Computed values

MAX-phase Hf2AlC was studied in SevenNet-0 (machine-learned potential), where its isotropic shear modulus μ (Hill approximation) equals 56.92 GPa, its E_Hill equals 149.9 GPa, its C11 equals 208.7 GPa, its C12 equals 86.60 GPa, its C13 equals 106.8 GPa and its C33 equals 213.4 GPa. Ti5C2N3 (space group P-6m2, #187) was studied in PET-OMat-S (machine-learned potential), where its isotropic shear modulus μ (Hill approximation) equals 100.0 GPa, its E_Hill equals 262.7 GPa, its C11 equals 432.5 GPa, its C12 equals 128.6 GPa, its C13 equals 83.54 GPa and its C33 equals 678.2 GPa. When TiC0.40N0.60 (alloy, Fm-3m) is measured, the shear modulus is 199 GPa (296 K, surface Brillouin scattering). When TiC0.40N0.60 (rocksalt (B1), Fm-3m) is measured, the Young's modulus is 473 GPa (ceramic, 296 K, surface Brillouin scattering). SnSi5 (space group P3m1, #156) was studied in MACE-MPA-0 (machine-learned potential), where its isotropic shear modulus μ (Hill approximation) equals 35.64 GPa, its E_Hill equals 92.52 GPa, its C11 equals 127.2 GPa, its C12 equals 50.89 GPa, its C13 equals 45.57 GPa and its C33 equals 148.8 GPa. Within PET-MAD-S 1.6 (machine-learned potential), Cd2Pb2BiAs3 (space group C2, #5) is found to have an isotropic shear modulus μ (Hill approximation) of 14.72 GPa, an E_Hill of 39.58 GPa, a Hill-averaged Poisson ratio of 0.345, an isotropic aggregate VP of 2.986 km s⁻¹, a transverse sound velocity vt of the polycrystalline aggregate of 1.454 km s⁻¹ and a Debye temperature from elastic wave velocities of 153.2 K. Ge4S2SeTe (space group Cm, #8) was studied in PBEsol, where its isotropic shear modulus μ (Hill approximation) equals 32.49 GPa, its E_Hill equals 79.19 GPa, its Hill-averaged Poisson ratio equals 0.219, its isotropic aggregate VP equals 4.106 km s⁻¹ and its transverse sound velocity vt of the polycrystalline aggregate equals 2.464 km s⁻¹. ZrAgGa (space group C2/m, #12) was studied in SevenNet-0 (machine-learned potential), where its isotropic shear modulus μ (Hill approximation) equals 25.79 GPa, its E_Hill equals 71.71 GPa, its Hill-averaged Poisson ratio equals 0.390, its isotropic aggregate VP equals 4.267 km s⁻¹, its transverse sound velocity vt of the polycrystalline aggregate equals 1.810 km s⁻¹ and its Debye temperature from elastic wave velocities equals 228.7 K. Within SevenNet-0 (machine-learned potential), Sc3CoIrSn (space group I4/mmm, #139) is found to have an isotropic shear modulus μ (Hill approximation) of 28.49 GPa, an E_Hill of 78.55 GPa, a Γ-point frequency of the computational cell's topmost phonon branch of 223.5 cm^-1, a mixing energy relative to Sc3Ir2Sn and Sc3Co2Sn in the P4/mmm structure of -5.512 meV per atom, a Hill-averaged Poisson ratio of 0.378 and an isotropic aggregate VP of 4.403 km s⁻¹. Within PET-MAD-S 1.6 (machine-learned potential), Sr2MgS3 (space group P-3m1, #164) is found to have an isotropic shear modulus μ (Hill approximation) of 34.35 GPa, an E_Hill of 86.21 GPa, a C11 of 96.14 GPa, a C12 of 38.67 GPa, a C13 of 37.97 GPa and a C33 of 106.1 GPa. Within PET-MAD-S 1.6 (machine-learned potential), Ti4Ga2CN (space group P-3m1, #164) is found to have an isotropic shear modulus μ (Hill approximation) of 110.9 GPa, an E_Hill of 261.7 GPa, a C11 of 269.5 GPa, a C12 of 59.12 GPa, a C13 of 72.62 GPa and a C33 of 278.8 GPa. Within PET-MAD-S 1.6 (machine-learned potential), HfWGa (space group Imma) is found to have an isotropic shear modulus μ (Hill approximation) of 85.45 GPa, an E_Hill of 215.4 GPa, a Hill-averaged Poisson ratio of 0.261, an isotropic aggregate VP of 4.375 km s⁻¹, a transverse sound velocity vt of the polycrystalline aggregate of 2.490 km s⁻¹ and a Debye temperature from elastic wave velocities of 318.3 K. Ca2NiSbO6 (space group Fm-3m, #225) was studied in PBEsol, where its isotropic shear modulus μ (Hill approximation) equals 71.93 GPa, its E_Hill equals 189.1 GPa, its C11 equals 325.1 GPa, its C12 equals 91.88 GPa, its C44 equals 51.51 GPa and its Γ-point frequency of the computational cell's topmost phonon branch equals 767.0 cm^-1. Within MACE-MPA-0 (machine-learned potential), LaY3Ag2 (space group P4/mmm) is found to have an isotropic shear modulus μ (Hill approximation) of 24.09 GPa, an E_Hill of 60.97 GPa, a C11 of 78.19 GPa, a C12 of 32.04 GPa, a C13 of 30.47 GPa and a C33 of 54.28 GPa. Pd3In2Ge (space group P6/mmm) was studied in MACE-MPA-0 (machine-learned potential), where its isotropic shear modulus μ (Hill approximation) equals 36.08 GPa, its E_Hill equals 96.01 GPa, its C11 equals 147.6 GPa, its C12 equals 74.79 GPa, its C13 equals 60.78 GPa and its C33 equals 162.5 GPa. Within PBEsol, CdAlSbS (space group R3m, #160) is found to have an isotropic shear modulus μ (Hill approximation) of 23.49 GPa, an E_Hill of 61.66 GPa, a C11 of 91.42 GPa, a C12 of 37.16 GPa and a C13 of 33.71 GPa. SrRh3Sn2 (space group P6mm) was studied in PBEsol, where its isotropic shear modulus μ (Hill approximation) equals 62.56 GPa, its E_Hill equals 159.2 GPa, its C11 equals 179.0 GPa, its C12 equals 56.47 GPa, its C13 equals 94.20 GPa and its C33 equals 220.7 GPa. Within PET-MAD-S 1.6+D3(BJ) (machine-learned potential), Al3GaS4F4 (space group P3m1, #156) is found to have an isotropic shear modulus μ (Hill approximation) of 22.26 GPa, an E_Hill of 55.91 GPa, a C11 of 102.8 GPa, a C12 of 35.77 GPa, a C13 of 17.97 GPa and a C33 of 39.39 GPa.